DFT results

crystal	space group	functional	remark	maximum zone-center phonon frequency (no LO-TO splitting) [cm⁻¹]	experiment
Co1 O12 Re2 Sr4	R-3m, No. 166	r²SCAN+U	has imaginary modes; without LO-TO splitting	861	-
Ca3 La4 O9	R3, No. 146	r2SCAN meta-GGA	has imaginary modes; without LO-TO splitting	602	-
ordered Mg0.5Zn0.5Se	I-42d, No. 122	r²SCAN+rVV10	without LO-TO splitting	300	-
Fe(C4H4N8)(SCN)2·2H2O	P-1, No. 2	r²SCAN+rVV10	without LO-TO splitting	3405	-
Ca5MnO6	C2/m	r²SCAN+U	without LO-TO splitting	530	-
beta-NaFeO2-type LiInS2	-	r2SCAN meta-GGA	without LO-TO splitting	380	highest zone-centre phonon 400 cm⁻¹ (at room temperature, by infrared reflectivity, on a single crystal)
Ag1 Ge2 O7 Zr1	C2, No. 5	r2SCAN meta-GGA	has imaginary modes; without LO-TO splitting	918	-
Cu1 Mg1 O8 S2	P21/c, No. 14	r2SCAN meta-GGA	without LO-TO splitting	1228	-
O6 Rh1 Sr3 Tb1	R-3c, No. 167	r2SCAN meta-GGA	without LO-TO splitting	578	-
B9 Rb4 S9	P-1, No. 2	r2SCAN meta-GGA	without LO-TO splitting	1017	-
LaScTeO6	P-31c	r2SCAN meta-GGA	without LO-TO splitting	720	-
stillwellite-type SrBAsO5	-	r2SCAN meta-GGA	has imaginary modes; without LO-TO splitting	1158	-
O3 Ru1 Sr1	C2/m, No. 12	r2SCAN meta-GGA	without LO-TO splitting	733	-
Ca1 F6 In1	Fm-3m, No. 225	r2SCAN meta-GGA	without LO-TO splitting	540	-
Cs4Fe2S5	P-1	r²SCAN+rVV10	without LO-TO splitting	376	-
Mn1 Te2 Zn1	R3m, No. 160	r²SCAN+rVV10	without LO-TO splitting	201	-
Dy1 Li1 Se2	R-3m, No. 166	r2SCAN meta-GGA	without LO-TO splitting	249	-
NaCdPO4	Pnma	r2SCAN meta-GGA	without LO-TO splitting	1112	-
Ni4 Sb4 Ti3	I-42m, No. 121	r2SCAN meta-GGA	without LO-TO splitting	282	-
gray As	-	r²SCAN+rVV10	without LO-TO splitting	261	highest zone-centre phonon 257 cm⁻¹ (A1g mode, crystalline As, Raman spectroscopy)
ordered BaSe0.2S0.8	Immm, No. 71	r²SCAN+rVV10	without LO-TO splitting	231	-
Cr1 F6 Na1	Pnma, No. 62	r²SCAN+U	without LO-TO splitting	776	-
La2 Ni1 O6 Ti1	R-3, No. 148	r²SCAN+U	has imaginary modes; without LO-TO splitting	729	-
N2H9InP2O8	Fdd2	r2SCAN meta-GGA	has imaginary modes; without LO-TO splitting	3343	-
C1 Pb1 Tm3	Pm-3m, No. 221	r2SCAN meta-GGA	without LO-TO splitting	425	-
Au1 O3 Y1	P21/m, No. 11	r2SCAN meta-GGA	without LO-TO splitting	653	-
double perovskite Ba2CdReO6	-	PBEsol+U	has imaginary modes; without LO-TO splitting	815	-
Ge1 O6 Ti2	Ibam, No. 72	r2SCAN meta-GGA	has imaginary modes; without LO-TO splitting	1023	-
Hf3ZrS8	R-3m	r²SCAN+rVV10	without LO-TO splitting	337	-
Cu2 O2 Sc1 Se2 Y1	P4mm, No. 99	r2SCAN meta-GGA	without LO-TO splitting	543	-
Ag2 Ba1 Se2 Si1 Te2	C2, No. 5	r²SCAN+rVV10	without LO-TO splitting	409	-
CaTi2O5	Cmcm	r2SCAN meta-GGA	without LO-TO splitting	972	-